Ba8Sr7Bi8CdIn8O48 (space group P1) by HSE06 hybrid DFT → theoretical energy band gap 1.89 eV
ScZr3N (space group Pm-3m) by r2SCAN meta-GGA → theoretical energy band gap 0.00 eV
Tl3V5O14 (space group P31m) by r2SCAN meta-GGA → mean atomic volume 15.4 Å3/atom; vs lab value: volume = 15.29 Å³/atom (296 K, diffraction)
Li2Cu3Si (space group R-3m) by r2SCAN meta-GGA → shear modulus of elasticity 47 GPa, elastic modulus (E) 119 GPa
BaMg2O3 (space group Immm) by r2SCAN meta-GGA → mean atomic volume 13.2 Å3/atom
ordered In0.5Al0.5Sb (space group I-42d) by r2SCAN meta-GGA → incompressibility 50 GPa
YPd5Ga2 (space group I4/mmm), (116) surface by r2SCAN meta-GGA → E_surf 1.44 J m-2
Hf3NbFe8 (space group P3m1) by r2SCAN meta-GGA → enthalpy of formation -0.19 eV per atom
LiZn2GaSe4 (space group I-42m) by r2SCAN+rVV10 → enthalpy of formation -0.93 eV per atom
defect chalcopyrite HgIn2Se4(102) by r2SCAN+rVV10 → E_surf 0.56 J m-2
RuGe2 (space group C2/m) by r2SCAN meta-GGA → enthalpy of formation -0.23 eV per atom
realgar (As4S4) (space group P21/c) by HSE06 hybrid DFT → theoretical smallest valence-to-conduction band separation at the same k-point 2.48 eV, theoretical electronic band gap E_g with SOC included 2.25 eV; vs lab value: band gap = 2.4 eV (α-realgar)
Ti3SiO (space group Cmcm) by r2SCAN meta-GGA → surface energy γ of the lowest-energy face in its most stable termination 1.58 J m-2, work function Φ for the most stable facet and termination 3.89 eV
Sr2Cu2CoO2S2 (space group I4/mmm) by r2SCAN+rVV10 (remark: or more) → hole effective mass in the heaviest direction 50 m₀
Mo3Al2C(110) (space group P4132) by r2SCAN+rVV10 → E_surf 2.51 J m-2
Cd3IrO6 (space group R-3), (11-20) surface by r2SCAN meta-GGA → IP 5.47 eV
RbYTe2 (space group P63/mmc) by r2SCAN+rVV10 → mean atomic volume 36.9 Å3/atom
Sb4(AsO4)(PO4)3 (space group Cm) by vdW-DF-cx → net magnetic moment μ 0.00 μB/atom
LaAg4Cd8 (space group I4/mmm) by r2SCAN+rVV10 → net magnetic moment μ 0.00 μB/atom
Li2SiO3 (space group Cmc21) by HSE06 hybrid DFT → theoretical smallest valence-to-conduction band separation at the same k-point 7.55 eV
La2Rh2In (space group P4/mbm), neutral La vacancy by r2SCAN meta-GGA → total magnetic moment difference (cell with one vacancy minus perfect cell) 0.00 Bohr magnetons
KCuHfS3 (space group Cmcm) by HSE06 hybrid DFT → theoretical energy band gap 1.62 eV; vs lab value: band gap = 1.7 eV (powder, diffuse reflectance)
LaAgO3 (space group R-3c) by r2SCAN+rVV10 → mean atomic volume 13.3 Å3/atom
Sc2OsRh(211) (space group Fm-3m) by DFT (PBEsol) → work function 3.72 eV
HfPt3(021) (space group Pmmn) by r2SCAN meta-GGA → E_surf 2.06 J m-2
Rb2NaZn2H5C4O14 (space group P21/c) by G₀W₀@r2SCAN → theoretical E_g,dir − E_g (G0W0, no excitonic effects) 0.00 eV
Ruddlesden-Popper Ba2ZrO4 (space group I4/mmm), Ni interstitial by r2SCAN, against HSE06's band edges → donor ionisation energy (E_C − E_D) 1.35 eV, deepest defect level measured from the nearest band edge 1.80 eV
LuIn3Al8P12 (space group P1) by r2SCAN meta-GGA → enthalpy of formation -0.67 eV per atom
Zr8C2N3(20-1) (space group C2/m) by r2SCAN meta-GGA → work function 3.37 eV
Sc6As2S (space group P-62m) by r2SCAN meta-GGA → theoretical energy band gap 0.00 eV
YZrNi2 (space group P21/m) by r2SCAN meta-GGA → net transport spin polarization along the majority-spin direction 0.00 %, lowest Drude plasma frequency in any crystal direction 2.62 eV, plasma frequency maximized over polarization directions 3.56 eV, ρ × λ 16.7 10⁻¹⁶ Ω m², minimum ρλ over the transport axes 14.2 10⁻¹⁶ Ω m², worst-axis ρλ product 21.7 10⁻¹⁶ Ω m²
zinc blende MgS(110) by band alignment (HSE06, as a correction to r2SCAN+rVV10) → minimum band offset relative to GaAs (HSE06) 1.20 eV, VBO for holes coming from GaAs (HSE06, most stable face) 1.94 eV, ΔE_c relative to GaAs (HSE06, most stable surface) 1.20 eV